Simulation summary

Compound, Space group, Case, Theory, Remark, Result, expt.
tetragonal strontium aluminum niobate (Sr2AlNbO6), I4/m, +2.4% uniaxial strain along [110], HSE, -, computed smallest direct gap 4.461 eV, -
InAlSb2, R3m, +1.5% biaxial strain in the (0001) plane, r²SCAN, -, computed smallest direct gap 0.752 eV, -
monoclinic Ag2InGaF6, C2/m, on the lattice of Ag2AuGaF6, GGA-PBEsol, doubtful: two programs disagree under PBEsol, computed smallest direct gap 0.794 eV, -
LaNaO2, R-3m, on the lattice of LaCuO2, DD-r2SCANH, -, computed smallest direct gap 3.883 eV, -
scheelite-type calcium molybdate, -, -, HSE, -, computed smallest direct gap 4.885 eV, "band gap 3.79 eV (tetragonal scheelite, powder, UV-vis diffuse reflectance)"
Al3B2As5, Imm2, +3% biaxial strain in the (100) plane, PBE0, -, computed smallest direct gap 2.103 eV, -
tetragonal ReAlGe, P4/nmm, -, HSE, -, computed smallest direct gap 1.478 eV, -
trigonal TlCdBiCl6, P312, -, GGA-PBEsol, -, computed smallest direct gap 3.462 eV, -
rhombohedral RbCa2O6At, R-3, on the lattice of RbSr2O6At, HSE, -, computed smallest direct gap 3.035 eV, -
Ba3GeO5, P-43m, -, r2SCAN+rVV10, -, computed smallest direct gap 2.795 eV, -
Rb2NaInI4, P2/m, -, LDA, -, computed smallest direct gap 2.548 eV, -
NaInZrSe3, P21/m, on the lattice of AgInZrSe3, HSE, -, computed smallest direct gap 1.242 eV, -
tetragonal AgInSnO4, I-4, -, HSE, -, computed smallest direct gap 2.054 eV; hole mass (harmonic mean over directions) 3.823 m_e, -
MgCd3SeTe3, P3m1, -0.75% uniaxial strain along [11-20], rMS-RPBEl, -, computed smallest direct gap 0.840 eV, -
orthorhombic Ga2AlP2N, Imm2, -, DD-RSH-CAM, -, computed smallest direct gap 1.262 eV, -
cubic NaBaBiWO6, F-43m, -, DD-PBE0, -, computed smallest direct gap 2.954 eV, -
triclinic Bi4O7, P-1, -2% biaxial strain in the (001) plane, HSE12+SOC, -, computed smallest direct gap 2.575 eV, unstrained Bi4O7 (P-1): band gap 1.89 eV (optical gap quoted from earlier work)
orthorhombic Ga4P2AsSb, Pmm2, on the lattice of Al4P2AsSb, HSE06@PBE, -, computed smallest direct gap 1.069 eV, -
Be3HgTe4, P-43m, -3% biaxial strain in the (110) plane, HSE, -, computed smallest direct gap 1.526 eV, -
trigonal InAl2N3, P3m1, -, r2SCAN+D4, -, computed smallest direct gap 1.397 eV, -
SnSe2, I-42d, "-4.5% uniaxial strain along [110], other dimensions held", DD-RSH-CAM, -, computed smallest direct gap 2.611 eV, "unstrained SnSe2 (CdI2 type, P-3m1): smallest direct gap 1.62 eV (single crystal, 300 K, forbidden direct transitions, optical absorption edge)"
orthorhombic zirconium germanate (ZrGeO4), Cmmm, at 6 GPa, vdW-DF-cx, -, computed smallest direct gap 1.240 eV, -
orthorhombic PbCdTe2, Pmc21, -, HSE, -, computed smallest direct gap 2.141 eV, -
orthorhombic carbon dioxide (CO2), Pnma, -, M06-2X, -, computed smallest direct gap 11.10 eV, -
InSe, C2/m, "-4.5% uniaxial strain along [001], other dimensions held", Hartree-Fock, -, computed smallest direct gap 7.505 eV, unstrained InSe (layered): smallest direct gap 1.42 eV (optical)
orthorhombic Sb2Se3, Pnma, -, optB88-vdW, -, computed smallest direct gap 0.899 eV, "smallest direct gap 1.17 eV (orthorhombic, 298 K)"
rhombohedral B2PSb, R3m, -1% uniaxial strain along [11-20], M06-SX, -, computed smallest direct gap 1.769 eV, -
zircon (ZrSiO4), -, +3% biaxial strain in the (110) plane, HSE, -, computed smallest direct gap 6.530 eV, -
anti-Ruddlesden–Popper Ca4Bi2O, -, +3% shear strain between [100] and [001], HSE, -, computed smallest direct gap 1.792 eV; energy relative to the unstrained cell 2.041 meV/atom; shear stress 0.820 GPa, -
orthorhombic KLiO, Cmce, -, HSE, -, computed smallest direct gap 4.124 eV, -
orthorhombic MgZn3Se3Te, Amm2, "+3% biaxial strain in the (001) plane, other dimensions held", r2SCAN+SOC, -, computed smallest direct gap 1.409 eV, -
Sc2YN3, Immm, -, HSEsol, -, computed smallest direct gap 1.445 eV, -